Calculated properties

Within PET-MAD-S 1.6 (machine-learned potential), FrTl2Cl3 in I4/mmm is found to have a volume per atom of 37.5 Å^3/atom.
LaSc2Ga4 in Immm was studied in MACE-MPA-0 (machine-learned potential), where its volume per atom equals 21.9 Å^3/atom.
tetragonal ordered Hf<sub>0.8</sub>Zr<sub>0.2</sub>C in I4/mmm was studied in PBEsol, where its volume per atom equals 12.3 Å^3/atom.
SmNi4Sn2 in I4/mcm was studied in r²SCAN, where its volume per atom equals 16.5 Å^3/atom.
hexagonal calcium oxide CaO in P6<sub>3</sub>/mmc was studied in PBEsol, where its volume per atom equals 16.1 Å^3/atom. In the lab, CaO (Fm-3m) shows a volume of 13.97 Å³/atom (293 K, diffraction).
Sr2MgS3 in P-3m1 was studied in r²SCAN, where its volume per atom equals 24.0 Å^3/atom.
Within r²SCAN, ZrCoGe in Pnma is found to have a volume per atom of 15.3 Å^3/atom.
CoAl in P213 was studied in EAM (force field), where its volume per atom equals 11.0 Å^3/atom.
InTe in C2/m was studied in vdW-DF2, where its volume per atom equals 41.6 Å^3/atom. When InTe (Fm-3m) is measured, the volume is 29.22 Å³/atom (diffraction).
SiAsS in P-1 was studied in PET-OMat-S+D3(BJ) (machine-learned potential), where its volume per atom equals 22.8 Å^3/atom.
Within SevenNet-l3i5 (machine-learned potential), hexagonal Mg-Cd-Cu-Ga compound MgCdCu<sub>3</sub>Ga in P6<sub>3</sub>mc is found to have a volume per atom of 15.1 Å^3/atom.
Within PET-OMat-S (machine-learned potential), tetragonal Mn-Co-Al compound MnCo<sub>2</sub>Al<sub>3</sub> in P4/mmm is found to have a volume per atom of 12.1 Å^3/atom.
Within PBEsol, tetragonal Ir-Rh compound Ir<sub>4</sub>Rh<sub>5</sub> in I4/mmm is found to have a volume per atom of 13.7 Å^3/atom.
Within r²SCAN, monoclinic calcium thallium bromide CaTl<sub>2</sub>Br<sub>4</sub> in C2/m is found to have a volume per atom of 34.7 Å^3/atom.
In3B2P2As3 in Imm2 was studied in PBEsol (remark: doubtful: it relaxed to a cell whose proportions differ from the given one's by over 8%), where its volume per atom equals 20.5 Å^3/atom.
monoclinic Ga<sub>4</sub>YLaCa<sub>2</sub>SiGe<sub>3</sub> in Cm was studied in MACE-MPA-0 (machine-learned potential), where its volume per atom equals 22.6 Å^3/atom.